With r2SCAN, we obtain for intermetallic Zr2Mn3Bi [P63/mmc, hexagonal] a cell volume per atom of 19.0 Å^3/atom. With AFQMC on cohesion (against r2SCAN), we obtain for ilmenite zinc metastannate a change in cohesive energy on going from DFT to auxiliary-field QMC of 0.02 eV/atom. Calculations on TlFeTe2 (thallium iron telluride) [Fdd2, orthorhombic] with r2SCAN+rVV10 yield a cell volume per atom of 30.8 Å^3/atom. With r2SCAN, we obtain for intermetallic Mg3Ru2In5 [Cm, monoclinic] a heat of formation of -0.16 eV/atom. Calculations on Ba3Ti3H2O6 [Cmcm] with r2SCAN yield a cell volume per atom of 14.6 Å^3/atom. In the lab, NbGe2 (CrSi2 type, P6222) shows a density of 8.295 g/cm³ (X-ray density). Calculations on NbGe2 (niobium digermanide) [Cmcm, orthorhombic] (no spin) with r2SCAN yield a volumetric mass density of 7.87 g/cm^3, a cohesive energy of 4.91 eV/atom and a D(E_F) of 0.505 per eV per atom. Calculations on Na2ZrO3 (sodium metazirconate) [C2/c, monoclinic] with HSE06 yield a magnetic moment per atom of 0.00 μ_B/atom. Calculations on intermetallic Ca2CuIn [P21/m, monoclinic] with r2SCAN yield a cell volume per atom of 26.7 Å^3/atom. With r2SCAN, we obtain for Mn2Ni3Si3 (manganese nickel silicide) [Pnma, orthorhombic] (no spin) a heat of formation of -0.26 eV/atom. Calculations on the (021) surface of W2Tc2H3 [Pbam] with r2SCAN yield a vacuum work function of 4.42 eV. With r2SCAN, we obtain for the (113) surface of BaPd5Bi3 [Cmcm] a specific surface energy of 0.71 J/m^2. With r2SCAN, we obtain for SrSnO (strontium tin oxide) [P4/mmm, tetragonal] a calculated bandgap energy of 0.00 eV. Calculations on BiCuTiO4 (bismuth copper titanium oxide) [Pc, monoclinic] with r2SCAN+rVV10 yield a volumetric mass density of 7.04 g/cm^3, a formation energy ΔE_cp relative to the most competing phases of 57 meV/atom and a cohesive energy of 5.31 eV/atom. With r2SCAN, we obtain for SrSnO2 (strontium tin oxide) [P21/c, monoclinic] a heat of formation of -2.28 eV/atom. Calculations on ZrTiO3 [Pca21] with r2SCAN+U yield a volumetric mass density of 5.24 g/cm^3 and a formation energy ΔE_cp relative to the most competing phases of 64 meV/atom. Calculations on MnAlZr2O5N [P31m, trigonal] with r2SCAN+U yield a heat of formation of -2.88 eV/atom. With r2SCAN+U, we obtain for Cu2CdMnIn2O6 [Pm, monoclinic] a shear modulus μ of 29 GPa and a modulus of elasticity of 80 GPa. Calculations on Ti2O3(NO3)2 [P-1, triclinic] with r2SCAN+U+rVV10 yield a calculated bandgap energy of 3.25 eV. Calculations on Cu2Te (cuprous telluride) [P-3m1, trigonal] with r2SCAN yield a magnetic moment per atom of 0.00 μ_B/atom. Calculations on Sr4Co3RuO12 (strontium cobalt ruthenium oxide) [Pnnm, orthorhombic] with r2SCAN+U yield a heat of formation of -2.01 eV/atom. As measured, PbCl2 (Pnma) has a volume of 25.91 Å³/atom (diffraction). With r2SCAN, we obtain for PbCl2 (lead dichloride) [Fm-3m, cubic] a cell volume per atom of 28.6 Å^3/atom. Calculations on CrBF6 [P-1] with r2SCAN+U yield a maximum local magnetic moment of 2.39 μ_B, a μ_0M of 0.00 T and an energy change from FM to the most stable non-FM ordering of -10 meV per magnetic atom. With the RPA on formation and cohesion (on r2SCAN's orbitals), we obtain for LaYRhAl4Si2 [Amm2] a RPA energy of formation ΔE_f of -0.52 eV/atom. Calculations on BaYCuO3 (barium yttrium copper oxide) [Cmce, orthorhombic] with r2SCAN yield a heat of formation of -2.68 eV/atom. With r2SCAN, we obtain for a (01-11) slab of YAl2Si2 (yttrium aluminum silicide) [P-3m1, trigonal] a vacuum work function of 3.48 eV. With r2SCAN+rVV10, we obtain for ZrMo2O7 [P21/c] (remark: the magnetic order is undecided) a maximum local magnetic moment of 0.18 μ_B, a μ_0M of 0.01 T, an abs(P(E_F)) of 19 % and an energy change from FM to the most stable non-FM ordering of 1 meV per magnetic atom. With r2SCAN+rVV10, we obtain for Ag2HgGeTe4 [I-4, tetragonal] a compression modulus of 46 GPa. With r2SCAN+rVV10, we obtain for Pt2SnVSe6 (platinum tin vanadium selenide) [P-1, triclinic] a cell volume per atom of 21.4 Å^3/atom. Calculations on Cs4SiTe4 [P-43m, cubic] with HSE06 yield a calculated minimum direct energy gap of 2.41 eV. With r2SCAN, we obtain for Ag2MgI4 [I-42m] a heat of formation of -0.69 eV/atom. Calculations on BaCu3PSe5 [P-1, triclinic] with r2SCAN yield a heat of formation of -0.67 eV/atom. With PBE0, we obtain for RbLiCl2 [P41212] a magnetic moment per atom of 0.00 μ_B/atom.